First-principles data

With PBE+D3, we obtain for beryllium aluminate (Pnma) a heat of formation of -3.00 eV per atom. Measurements on BeAl2O4 (Pnma) find a formation enthalpy of -2300.8 kJ/mol (chrysoberyl, 298.15 K).
Calculations on β-lithium aluminide with AM05 yield a heat of formation of -0.14 eV per atom. When it is measured, the formation enthalpy is -48.1 kJ/mol (298 K).
With DFT-PBE, we obtain for BaAg2SnS4 (I222) a heat of formation of -0.78 eV per atom.
With RPBE, we obtain for BiSeI (Pnma) (remark: it relaxed far from the starting structure) a heat of formation of -0.42 eV per atom. Measurements on it find a formation enthalpy of -102.4 kJ/mol (powder, 298 K, EMF with an ionic-liquid electrolyte).
With BEEF-vdW, with its ensemble's spread, we obtain for cubic vanadium monoxide a heat of formation of -1.73 eV per atom. As measured, it has a formation enthalpy of -432 kJ/mol (face-centred cubic, NaCl type, 298 K).
With revPBE, we obtain for thiospinel iron chromium sulfide a heat of formation of -0.59 eV per atom. Experimentally, it has a formation enthalpy of -488.4 kJ/mol (powder, 298.15 K, solid-state galvanic cell EMF).
With rev-vdW-DF2, we obtain for half-Heusler DyNiSb a heat of formation of -0.93 eV per atom.
With MS2, we obtain for pyrochlore KOs2O6 a heat of formation of -1.15 eV per atom.